crystal  space group  system  functional  remark  result  expt.
Zn2HfO4  Cmmm  -  GGA-PBEsol  -  ⟨ε_∞⟩ 4.659; static refractive index n(0) averaged over directions 2.158  -
double perovskite Ba2ScTaO6  -  -  DD-r2SCANH  -  calculated minimum vertical band gap 5.540 eV  band gap 4.66 eV (powder, diffuse reflectance)
Al6N2P3As  P3m1  -  r2SCAN+SOC  -  formation energy -0.68 eV per atom  -
Be2TeO  P-4m2  -  GGA-PBEsol  -  volume per atom 13.2 Å³ per atom  -
SrMgZnGa2  I-4m2  at 4 GPa  HISS  -  calculated E_gap 0.00 eV  -
Sc2In2AlN5  R3m  lattice parameters set to Sc2Ga2AlN5 values  r2SCAN meta-GGA  -  total (electronic + ionic) dielectric constant 22.7  -
SiGe3S4Se4  P1  -  PBEsol+D3(BJ)  doubtful: it includes the strain energy of another functional's geometry  formation energy -0.35 eV per atom  -
CsScCdF6  P312  -  HSE06 hybrid DFT  -  lowest zone-center optical phonon frequency (negative if imaginary) 54.09 1/cm  -
Ge3Si2  Imm2  -  GGA-PBEsol  -  volume per atom 21.6 Å³ per atom  -
Si3Ge2Sn  P3m1  -1.6% [0001] uniaxial strain  PBEsol+SOC  -  N(E) within ~0.2 eV of E_F 0.080 states/eV per atom  -
Ga4PAsSb2  R3m  external pressure of 1.5 GPa  r2SCAN meta-GGA  -  relative change in volume ΔV/V_0 -2.247 %  -
Rb6OTe2  P-3m1  -  DFT-LDA  doubtful  m_h* (harmonic average over directions) 1.002 m_e  -
BaAgZnAs2  I-4m2  -  MS-B86bl  -  volume per atom 23.2 Å³ per atom  -
MgCdGe2Bi2As2  C2  -  optB88-vdW  doubtful: it includes the strain energy of another functional's geometry  formation energy 0.00 eV per atom  -
SrCaCuAl  Cm  -  r2SCAN meta-GGA  -  volume per atom 31.7 Å³ per atom  -
LaPt4Zn  Cmmm  -  MACE-MPA-0 (machine-learned potential)  -  B_0 150 GPa  -
TaVPd2Si4  P4/mmm  -  LAK  -  formation energy -0.14 eV per atom  -
Mg2Zn2Se3Te  Cm  -  r2SCAN meta-GGA  -  average of the 6 shortest interatomic distances from the Zn site 2.840 angstrom  -
BeZnGe2As4  I-42m  -  PET-OMat-S (machine-learned potential)  -  volume per atom 21.8 Å³ per atom  -
TaNb5Te6  P-62m  -  MACE-MPA-0 (machine-learned potential)  doubtful: it relaxed to a cell whose proportions differ from the given one's by over 8%  volume per atom 20.8 Å³ per atom  -
BaLaAu2Sn2  P-3m1  under uniaxial strain of +1.5% in the [0001] direction, other dimensions fixed  SevenNet-0 (machine-learned potential)  -  total energy per atom referenced to zero strain 0.841 meV atom⁻¹; applied uniaxial stress (σ > 0 for tension) 0.604 GPa  -
ZrTi2N  C2/m  -  LAK  -  N(E) within ~0.4 eV of E_F 0.514 states/eV per atom  -
TiTaMnIr  F-43m  -  rMS-RPBEl  -  net magnetization 0.00 Bohr magnetons per atom  -
WMoRh2  P4/mmm  -  RPA@r2SCAN  doubtful: it includes the strain energy of another functional's geometry  formation energy -0.16 eV per atom  -
BSiPN4  R3  -  PBEsol+D3  -  elastic constant C13 103.5 GPa; elastic constant C33 344.2 GPa; elastic constant C44 28.98 GPa; VRH Poisson's ratio 0.328; polycrystalline longitudinal sound velocity 11.12 km s⁻¹; polycrystalline transverse sound velocity 5.627 km s⁻¹  -
Cs3PS3  R3m  +1.5% uniaxial strain along [1-100]  r2SCAN meta-GGA  -  volume per atom 34.7 Å³ per atom  -
HfPd2P2  P-3m1  -  r2SCAN meta-GGA  -  volume per atom 16.4 Å³ per atom  -
Mg4SbPN6  Cm  -  r2SCAN meta-GGA  without LO-TO splitting  maximum zone-center phonon frequency (no LO-TO splitting) 941 1/cm  -
SrAu2Te2  P-3m1  -  rev-vdW-DF2  without LO-TO splitting  maximum zone-center phonon frequency (no LO-TO splitting) 129 1/cm  -
AlB3P2As2  Cmm2  -  r2SCAN meta-GGA  -  lowest zone-center optical phonon frequency (negative if imaginary) 158.0 1/cm  -
Ba2CuO2F  R-3m  (0001)-plane biaxial strain: +2%  r2SCAN+D3(BJ)-ATM  without LO-TO splitting  maximum zone-center phonon frequency (no LO-TO splitting) 639 1/cm  -
WPtAl  P4/nmm  -  EAM (force field)  -  volume per atom 16.0 Å³ per atom  -